YCd4O(BO3)3 in Cm, on the r2SCAN structure; QSGW with the vertex; theoretical smallest direct gap: 5.56 eV
rhombohedral Sb in R-3m; RPBE; elastic stiffness constant C<sub>33</sub>: 20.7 GPa; elastic stiffness constant C<sub>44</sub>: 19.4 GPa; elastic stiffness constant C<sub>66</sub>: 28.3 GPa; vs experiment: C33 42.7 GPa (trigonal, single crystal, 298 K, adiabatic), C44 39.3 GPa (single crystal, 295 K), C66 34.2 GPa (single crystal, ultrasonic pulse echo)